Simulation summary

| crystal | symmetry | system | method | remark | result | observed |
|---|---|---|---|---|---|---|
| Na2CaTiO4 | P21/m | - | r2SCAN+U | - | theoretical density 2.52 g/cm3; ΔE vs. competing phases 132 meV/atom | - |
| NaY6CoI12 | R-3 | - | r2SCAN+U+rVV10 | - | volume 36 Å3/atom | - |
| zinc cyanamide | I-42d, tetragonal | - | r2SCAN | - | volume 13 Å3/atom | volume = 13.16 Å³/atom (293 K, diffraction) |
| Eu2Cr5O10 | P-1, triclinic | - | r2SCAN+U | the magnetic order is undecided | magnetization M 0.6 μ_B/atom | - |
| TiBeC | I41md, tetragonal | - | r2SCAN | - | theoretical density 4.44 g/cm3; ΔE vs. competing phases 17 meV/atom; cohesive energy 6.03 eV per atom; DOS at EF 0.02 per eV per atom | - |
| Ag3Hg(PO4)2 | C2/m, monoclinic | - | r2SCAN | - | theoretical density 6.64 g/cm3; cohesive energy 4.09 eV per atom; DOS at EF 0.315 per eV per atom | - |
| Cu3SiTe3 | R-3, rhombohedral | - | r2SCAN | - | volume 29 Å3/atom | - |
| Ti5O7Cl6 | C2, monoclinic | - | r2SCAN | - | enthalpy of formation -2.6 eV per atom | - |
| Pt2Pb | Fd-3m, cubic | - | r2SCAN | - | enthalpy of formation -0.2 eV per atom | - |
| K2PdH4 | I4/mmm, tetragonal | - | r2SCAN | - | enthalpy of formation -0.4 eV per atom | - |
| LaRhTe | Pnma, orthorhombic | - | PBE | - | theoretical density 8.24 g/cm3; cohesive energy 5.25 eV per atom; DOS at EF 0.08 per eV per atom | - |
| CsBiO2 | C2/c, monoclinic | - | r2SCAN+rVV10 | - | shear elastic modulus 14 GPa; E-modulus 35 GPa | - |
| V4C2N | C2/c, monoclinic | NM calculation | r2SCAN | - | volume 10 Å3/atom | - |
| calcite lutetium borate | R-3c, rhombohedral | - | PBE | - | magnetization M 0.0 μ_B/atom | - |
| ZrNbSi | Pnma, orthorhombic | - | r2SCAN | - | theoretical density 6.50 g/cm3; ΔE vs. competing phases -51 meV/atom; cohesive energy 6.41 eV per atom; DOS at EF 0.56 per eV per atom | - |
| Ti2MoCu2 | I4/mmm, tetragonal | element: H | r2SCAN | - | avg. E_bind of H inserted into the host 0.30 eV | - |